Computed values

We ran GGA-PBE on SnGeSi6 (space group Amm2) (+1.6% uniaxial strain along [010], other dimensions held) (remark: doubtful: the gap is so narrow that the bands may be crossed or inverted) and found that its calculated band gap Eg is 0.06 eV. We ran GGA-PBEsol on B₄ReTc (space group C2/m) (-1.5% (001) biaxial strain) and found that its calculated band gap Eg is 0.00 eV. When C₂NbSi (space group P3m1) (-1.2% axial strain in the [0001] direction) is calculated with MS2, the calculated band gap Eg is 0.00 eV. When GeSi₁₄Sn (space group P-42m) (ε = +4.5% along [001], all other strain components zero) is calculated with r²SCAN, the calculated band gap Eg is 0.44 eV. We ran DFT-LDA on Ge₅Si₃ (space group P3m1) and found that its calculated band gap Eg is 0.26 eV. We ran DFT-LDA on antifluorite Na₂Te and found that its calculated band gap Eg is 1.82 eV. When CdNSbSi (space group P3m1) (at a pressure of 0.5 GPa) is calculated with GGA-PBE, the calculated band gap Eg is 0.00 eV. Measurements on MgN2Si (Pna21) find a band gap of 5.6 eV (X-ray emission and absorption). We ran GGA-PBE on MgN₂Si (space group P3m1) and found that its calculated band gap Eg is 1.48 eV. We ran GW (G0W0@PBE) on AlIn₂N₄Y (space group Pm) and found that its calculated band gap Eg is 1.00 eV. We ran HSE06@PBE on In3GaSe4 (space group P3m1) and found that its calculated band gap Eg is 0.92 eV. Experimentally, unstrained BN (hexagonal, P63/mmc) has a band gap of 6.0 eV (direct). We ran HSE06@PBE on w-BN (space group P6₃mc) (+0.8% (10-10) biaxial strain) and found that its calculated band gap Eg is 6.55 eV. In experiments on BaO3Ti (P4mm), the band gap is 3.3 eV (tetragonal). When tetragonal perovskite BaO₃Ti is calculated with PW91, the calculated band gap Eg is 1.72 eV. When Hg₂Pb₂SeTe₃ (space group Cm) is calculated with DFT-LDA, the calculated band gap Eg is 0.46 eV. When Ba₃Sn₂ (space group P4₃2₁2) (ε = -1.5% along [001], all other strain components zero) is calculated with HSE06@PBE (remark: doubtful: the k-points may have missed a band edge, or a crossing of bands), the calculated band gap Eg is 0.88 eV. We ran HSE on Al₂As₂In₃P₃ (space group Imm2) and found that its calculated band gap Eg is 1.85 eV. In the lab, Ge7Sn (alloy, Fd-3m) shows a band gap of 0.49 eV (film, 4 K, photoluminescence peak). When Ge₇Sn (space group Cm) ([010], [100] shear strain component = +2.25%) is calculated with TPSS, the calculated band gap Eg is 0.00 eV.